First-principles data

Compound  Space group  Theory  Result  expt.
monoclinic K₃YF₆  -  LAK  E_f -3.7 eV/atom  -
monticellite (CaMgSiO₄)  Pnma  revTPSS  E_f -3.0 eV/atom  formation enthalpy = -2251.3 kJ/mol (monticellite, 298 K)
CsCl-type ZrIr  -  r²SCAN  lattice constant a 3.293 Å  a = 3.318 Å (diffraction)
alpha-BeBr₂  -  optB86b-vdW  E_f -1.0 eV/atom  formation enthalpy = -88.4 kcal/mol (298 K)
cubic Laves phase NbCr₂  -  RPBE  incompressibility 217 GPa  bulk modulus = 229.4 GPa (experiment quoted from Chu et al. 1995)
BaFe₂Se₃  Pnma  BEEF-vdW  local spin moment on Fe 2.96 μ_B  ordered moment = 2.8 μB (orthorhombic Pnma, powder, for Fe, neutron scattering)
Fe₂(SeO₃)₃  P6₃/m  vdW-DF3-opt2  volume per atom 14 Å³/atom  volume = 14.04 Å³/atom (293 K, diffraction)
gamma'-MoC  P63/mmc  HSE06+D3  lattice constant a 2.974 Å; length of lattice vector c 10.409 Å  a = 2.932, c = 10.97 Å (γ′, hexagonal, x-ray diffraction)